Calculated properties

monoclinic Ga₂Al₃InP₄As₂ [Cm]; DFT-PBEsol; formation enthalpy: -0.41 eV per atom
tetragonal HfZrGe₂O₈ [I4̄m2]; MACE-MPA-0 (machine-learned potential); formation enthalpy: -2.71 eV per atom
corundum-type indium sesquioxide; DFT-PBE (remark: doubtful: it includes the strain energy of another functional's geometry); formation enthalpy: -1.55 eV per atom [measured: formation enthalpy -925.92 kJ/mol (α, 298 K)]
wurtzite CdS [P63mc]; DFT-r2SCAN; formation enthalpy: -0.83 eV per atom [measured: formation enthalpy -162 kJ/mol, or -0.84 eV/atom (α (hexagonal), 298 K)]
Co6MoSi6 [P6/mmm]; PET-OMat-S (machine-learned potential); formation enthalpy: -0.46 eV per atom
VSnS4 [C2/m]; rVV10; formation enthalpy: -0.65 eV per atom
hexagonal Y₃ScB₈ [P6/mmm]; DFT-r2SCAN; formation enthalpy: -0.69 eV per atom
monoclinic Zr₂Se₃S [P2₁]; PET-MAD-S 1.6 (machine-learned potential); formation enthalpy: -1.54 eV per atom
orthorhombic HfZrMo₂W₂ [Imm2]; RPBE (remark: doubtful: it includes the strain energy of another functional's geometry); formation enthalpy: -0.16 eV per atom
cubic Yb₄S₃O [Pm3̄m]; DFT-PBE; formation enthalpy: -2.15 eV per atom
VCrP2Se8 [C2]; DFT (LDA) (remark: doubtful: it includes the strain energy of another functional's geometry); formation enthalpy: -0.19 eV per atom
rhombohedral In₂CS [R3m]; DFT-PBEsol; formation enthalpy: 0.25 eV per atom
rhombohedral lanthanum cobalt oxide; DFT-PBEsol; formation enthalpy: -2.32 eV per atom [measured: formation enthalpy -1232 kJ/mol, or -2.554 eV/atom (powder, 298.15 K, acid solution calorimetry)]
monoclinic Nb₃WS₃Se₄Te [Cm]; DFT (LDA); formation enthalpy: -0.90 eV per atom
orthorhombic BiVN₂F₂ [Cmmm]; DFT-PBE; formation enthalpy: -0.81 eV per atom
In₄Ga₂Se₃S₃, two-dimensional crystal; DFT-PBE; formation enthalpy: -0.55 eV per atom
monoclinic Bi₂Sb₂Se₃Te₂S [Pm]; PET-MAD-S 1.6+D3(BJ) (machine-learned potential); formation enthalpy: -0.33 eV per atom
Mo2S3Se [Cm]; rev-vdW-DF2; formation enthalpy: -0.95 eV per atom
TiCr2Si6 [C222]; DFT-PBE; formation enthalpy: -0.37 eV per atom
CoZnAsBr [R3m]; DFT (LDA); formation enthalpy: -0.14 eV per atom
monoclinic In₄Ga₂P₃Sb₃ [Cm]; DFT-PBEsol; formation enthalpy: -0.12 eV per atom
hexagonal LiAg₃ [P6₃/mmc]; DFT-r2SCAN; formation enthalpy: -0.11 eV per atom
orthorhombic SnGeF₄ [C222₁]; DFT-PBEsol; formation enthalpy: -2.17 eV per atom
rhombohedral CdHgZn₃S₅ [R3m]; DFT-PBEsol; formation enthalpy: -0.62 eV per atom